{"formula": "α-oxygen (O)", "case": "under 6 GPa pressure", "xc": "r²SCAN+D3(BJ)+SOC", "net magnetization [μB per atom]": 1.00}
{"formula": "SrMoF6", "sg": "C2/m", "case": "+0.75% biaxial strain in the (100) plane", "xc": "DFT (LDA)", "net magnetization [μB per atom]": 0.25}
{"formula": "CuFe2Pd4Pt", "sg": "Cmmm", "xc": "PBEsol+SOC", "net magnetization [μB per atom]": 0.95}
{"formula": "Na2NiPd2", "sg": "C2/m", "xc": "DFT-r2SCAN", "net magnetization [μB per atom]": 0.26}
{"formula": "brannerite-type MnV2O6", "sg": "C2/m", "xc": "PBEsol+SOC", "net magnetization [μB per atom]": 0.56}
{"formula": "stannite copper manganese tin sulfide", "xc": "DFT-r2SCAN", "net magnetization [μB per atom]": 0.62, "experimental value": "saturation moment per atom = 0.5875 μB (in a saturating field, 1.4 K, vibrating-sample magnetometry)"}
{"formula": "La2MnSn", "sg": "R3m", "xc": "DFT-PBEsol", "remark": "not the ground state", "net magnetization [μB per atom]": 0.66}
{"formula": "RhMn", "sg": "Pm-3m", "case": "on the lattice of RhGa", "xc": "AM05", "net magnetization [μB per atom]": 2.02}
{"formula": "MoTlOCl4", "sg": "C2", "case": "+1.5% biaxial strain in the (100) plane, other dimensions held", "xc": "vdW-DF-C09", "net magnetization [μB per atom]": 0.14}
{"formula": "Fe4Ga3", "sg": "I4/mmm", "case": "at the lattice parameters of Fe4Al3", "xc": "DFT-HSE06", "net magnetization [μB per atom]": 1.58}
{"formula": "Cl6Li2Os", "sg": "R-3", "xc": "rVV10", "net magnetization [μB per atom]": 0.22}
{"formula": "Be3Fe", "sg": "P4/mmm", "xc": "PBEsol+SOC", "remark": "not the ground state", "net magnetization [μB per atom]": 0.00}
{"formula": "Co2PdPt5", "sg": "I4/mmm", "xc": "WC", "net magnetization [μB per atom]": 0.74}
{"formula": "BaCoS2O8", "sg": "C2/m", "xc": "LDA+U", "net magnetization [μB per atom]": 0.25}
{"formula": "GaGdIr3Y", "sg": "R3m", "case": "under 8 GPa pressure", "xc": "PBEsol+U", "net magnetization [μB per atom]": 1.19}
{"formula": "AuCoNi", "sg": "I4mm", "xc": "DFT-PBEsol", "net magnetization [μB per atom]": 0.80}
{"formula": "MnMoS4", "sg": "P2/m", "xc": "DFT-r2SCAN", "net magnetization [μB per atom]": 0.77}
{"formula": "Fe4PdZr", "sg": "F-43m", "xc": "HISS", "net magnetization [μB per atom]": 1.70}
{"formula": "LaCo2Ga2B", "sg": "P4/mmm", "xc": "r²SCAN-L", "net magnetization [μB per atom]": 0.28}
{"formula": "Fe5Ni", "sg": "P4/mmm", "case": "uniaxially strained by -1.5% along [001]", "xc": "DFT-PBEsol", "remark": "not the ground state", "net magnetization [μB per atom]": 2.02}
{"formula": "CoNi7", "sg": "Cmmm", "xc": "r²SCAN+rVV10", "remark": "doubtful: the run may have ended in a false, metastable or unconverged electronic or spin state", "net magnetization [μB per atom]": 0.62}
{"formula": "manganese(II) tantalate", "sg": "C2/m", "case": "at the lattice parameters of MnV2O6", "xc": "DFT-HSE06", "net magnetization [μB per atom]": 0.56}
{"formula": "Rb2RuClBr5", "sg": "I4mm", "case": "on the lattice of Cs2RuClBr5", "xc": "PBEsol+SOC", "net magnetization [μB per atom]": 0.22}
{"formula": "F6GaV", "sg": "R-3", "case": "ε_biax = +2.25% in the (0001) plane, all other strains zero", "xc": "DFT-PBEsol", "net magnetization [μB per atom]": 0.25}
{"formula": "Ba3CaFeO9Ru", "sg": "P3m1", "xc": "DFT-r2SCAN", "remark": "doubtful: two programs disagree under PBEsol", "net magnetization [μB per atom]": 0.40}
{"formula": "AuNNi2Zn", "sg": "P4/mmm", "case": "at the lattice parameters of MgNi2AuN", "xc": "r²SCAN+rVV10", "net magnetization [μB per atom]": 0.00}
{"formula": "Al3Cu2Sm6Zn", "sg": "Cmmm", "xc": "DFT-PBEsol", "net magnetization [μB per atom]": 2.94}
{"formula": "In3TiAl2Sb6", "sg": "Pmm2", "xc": "DFT-HSE06", "net magnetization [μB per atom]": 0.08}
{"formula": "GaMn", "sg": "Cmcm", "xc": "DFT-PBEsol", "net magnetization [μB per atom]": 1.23}
{"formula": "Cr2MoFe", "sg": "Fm-3m", "xc": "DFT (LDA)", "remark": "not the ground state", "net magnetization [μB per atom]": 0.52}
{"formula": "CoMoPt2", "sg": "P4/mmm", "xc": "AM05", "net magnetization [μB per atom]": 0.57}
{"formula": "paramontroseite VO2", "sg": "Pnma", "case": "+5.4% shear strain between [001] and [100]", "xc": "r²SCAN+SOC", "net magnetization [μB per atom]": 0.33}